Simulation summary

DFT (LDA) gives RuTa (Cmmm) an atomic volume of 15.1 Å³/atom. Experiment gives RuTa (P4/mmm) a volume of 15.37 Å³/atom (diffraction).
DFT (r2SCAN) gives CdSrBaAs₂ (Cmc2₁) a CBM effective mass of 0.15 m_0.
DFT-PBEsol predicts that KSbTe2 (R-3m) has a C33 of 44.61 GPa, a C44 of 18.78 GPa, a VRH Poisson's ratio of 0.261, a longitudinal sound speed in the polycrystalline material of 3.182 km/s, a polycrystalline shear wave velocity of 1.811 km/s and a Debye temperature Θ_D from the average sound velocity of 183.8 K.
HISS gives Mg2GeO4 (Fd-3m) (+3% uniaxial strain along [001]) an atomic volume of 10.0 Å³/atom. In the lab, unstrained Mg2GeO4 (Fd-3m) shows a volume of 10.01 Å³/atom (diffraction).
SevenNet-0 (machine-learned potential) gives Zn₂KBO₃Br₂ (R32) an atomic volume of 23.4 Å³/atom.
r2SCAN+D3(BJ) predicts that ZnSrAsI (R-3m) (using the CaZnAsI cell parameters) has a calculated minimum direct band gap of 1.006 eV.
r2SCANh predicts that KRb3Ag4Se4 (I4mm) has an atomic volume of 27.7 Å³/atom.
optB86b-vdW gives NbTiGe (I4/mmm) a DOS near E_F (about ±0.2 eV) of 0.559 states/eV per atom.
hybrid DFT (HSE06) gives GaScLi₂Se₄ (I-4) a calculated minimum direct band gap of 3.440 eV and a directionally averaged hole effective mass (harmonic mean) of 1.346 m_0.
hybrid DFT (HSE06) predicts that HfMnBr₆ (R-3) has a largest local magnetic moment (spin contribution) of 4.676 μ_B.
DFT-PBEsol predicts that CuLa₃Ge₃ (Imm2) (under biaxial strain of -3% in the (001) plane, other dimensions fixed) has a DOS near E_F (about ±0.2 eV) of 0.757 states/eV per atom, a strain energy of 23.12 meV/atom and an average in-plane stress (tensile positive) of -5.507 GPa.
hybrid DFT (HSE06) gives SnCa₂F₈ (C2/m) a lowest zone-centre optic mode frequency (negative when imaginary) of 101.1 1/cm.